Computed values

Q: What does PBEsol give for B2 CoAl (remark: doubtful)?
A: The maximum local spin moment is 0.000 μ_B.

Q: What does PBE+U give for AgBiVO4 (space group P4_322)?
A: The maximum local spin moment is 1.010 μ_B.

Task: estimate the HSE06 result for Ru2WVO8 (space group Cmmm) (on the lattice of Hf2WVO8) (remark: doubtful).
Answer: maximum local spin moment 1.825 μ_B

Task: estimate the LDA result for LiFeF3 (space group Cmc2_1) (+2.4% biaxial strain in the (001) plane, other dimensions held).
Answer: maximum local spin moment 3.560 μ_B and mean in-plane stress σ∥ (positive = tensile) 4.373 GPa

Task: estimate the r²SCAN result for Rb2KCo2O4 (space group Fdd2).
Answer: maximum local spin moment 2.790 μ_B

Task: estimate the PBE result for ilmenite-type MnSnO3 (+1.5% biaxial strain in the (0001) plane).
Answer: maximum local spin moment 4.440 μ_B, E_strain 4.625 meV per atom and mean in-plane stress σ∥ (positive = tensile) 4.134 GPa

Q: What does PBE+U give for Mn2Sb3V3O14 (space group R-3m)?
A: The maximum local spin moment is 4.600 μ_B.

Task: estimate the LDA (VWN) result for MnNbO4 (space group Cmmm) (remark: not the ground state).
Answer: maximum local spin moment 3.320 μ_B

Task: estimate the PBE result for Fe6TeSe5 (space group R3).
Answer: maximum local spin moment 2.795 μ_B

Q: What does PBEsol give for FeNbO4 (space group F222)?
A: The maximum local spin moment is 3.671 μ_B.

Q: What does PBE give for Mo4Re2Fe7 (space group R-3m)?
A: The maximum local spin moment is 1.620 μ_B.

In the lab, unstrained NaMnO2 (P-1) shows an ordered moment of 2.92 μB (for Mn, neutron powder diffraction).
Task: estimate the PBEsol result for NaMnO2 (space group P-1) (-1% biaxial strain in the (001) plane).
Answer: maximum local spin moment 3.450 μ_B, E_strain 1.882 meV per atom and mean in-plane stress σ∥ (positive = tensile) -2.552 GPa

Q: What does rVV10 give for CuH4CoO4 (space group P-1) (-1.6% uniaxial strain along [100])?
A: The maximum local spin moment is 2.557 μ_B, the E_strain is 0.427 meV per atom and the uniaxial stress σ (positive in tension) is -1.035 GPa.

Q: What does r²SCAN give for Sr2MnFe2O6 (space group C2/m)?
A: The maximum local spin moment is 3.910 μ_B.

Task: estimate the PBE+U result for Cu2CoF6 (space group P-3m1).
Answer: maximum local spin moment 2.850 μ_B

Q: What does PBEsol give for La3FeAl2O9 (space group P4/mmm) (remark: doubtful: the k-mesh, or the interpolation on it, may be too coarse)?
A: The maximum local spin moment is 2.220 μ_B.

In experiments on Li2CoCl4 (Cmmm), the ordered moment is 2.19 μB (for Co, in a crystal that orders only below 7 K, at 3.5 K, by neutron diffraction, on a powder).
Q: What does PBE give for Li2CoCl4 (space group Cmmm) (-3% biaxial strain in the (001) plane)?
A: The maximum local spin moment is 2.510 μ_B, the E_strain is 6.451 meV per atom and the mean in-plane stress σ∥ (positive = tensile) is -1.736 GPa.

Q: What does HSE03 give for AuCrTe2 (space group P-3m1)?
A: The maximum local spin moment is 3.658 μ_B.

As measured, CsVI3 (P63/mmc) has an ordered moment of 1.64 μB (for V, neutron diffraction).
Q: What does rSCAN give for CsVI3 (space group P6_3/mmc) (spins ferromagnetic)?
A: The maximum local spin moment is 2.658 μ_B.

Task: estimate the PBEsol result for LiCr3O8 (space group Pnnm) (+2% uniaxial strain along [001], other dimensions held) (remark: not the ground state).
Answer: maximum local spin moment 2.093 μ_B, E_strain 2.733 meV per atom and uniaxial stress σ (positive in tension) 3.817 GPa

Q: What does HSE06 give for VAlO3 (space group R-3)?
A: The maximum local spin moment is 1.857 μ_B.

Q: What does SCAN give for a nanosheet of Mn2AsPS6 (+1.5% biaxial strain in its plane)?
A: The maximum local spin moment is 4.052 μ_B.

Task: estimate the r²SCAN result for LuVHg (space group Fmm2).
Answer: maximum local spin moment 2.648 μ_B

Q: What does PBEsol give for HfNb2TiO8 (space group Cmm2) (+3% biaxial strain in the (010) plane)?
A: The maximum local spin moment is 0.661 μ_B, the E_strain is 31.80 meV per atom and the mean in-plane stress σ∥ (positive = tensile) is 14.10 GPa.

Q: What does optB88-vdW give for WMo2ReS8 (space group P3m1) (+2% biaxial strain in the (0001) plane)?
A: The maximum local spin moment is 0.408 μ_B.

Task: estimate the PBE result for Li3Ti3Co6Pd (space group P63/mmc).
Answer: maximum local spin moment 0.930 μ_B

Task: estimate the r²SCAN result for Na2LiFeF6 (space group P-3m1).
Answer: maximum local spin moment 4.248 μ_B

Experiment gives La2CoTiO6 (P21/c) an ordered moment of 2.88 μB (for Co, 1.5 K, neutron powder diffraction).
Task: estimate the vdW-DF result for La2CoTiO6 (space group P4/mmm) (remark: doubtful).
Answer: maximum local spin moment 0.678 μ_B

Q: What does PBE0 give for CdMn3Se4 (space group P3m1) (+1.6% biaxial strain in the (0001) plane)?
A: The maximum local spin moment is 4.547 μ_B.

Task: estimate the PBE result for CrFeO3 (space group R3c) (+1% biaxial strain in the (0001) plane).
Answer: maximum local spin moment 3.653 μ_B, E_strain 1.895 meV per atom and mean in-plane stress σ∥ (positive = tensile) 3.297 GPa

Experiment gives InCrO3 (Pnma) an ordered moment of 2.5 μB (for Cr, at 1.5 K, by neutron diffraction, on a polycrystal).
Q: What does LDA give for InCrO3 (space group Pna21) (+2.4% biaxial strain in the (100) plane)?
A: The maximum local spin moment is 2.395 μ_B.

Task: estimate the PBE result for SrMnSbF (space group P4/nmm).
Answer: maximum local spin moment 4.286 μ_B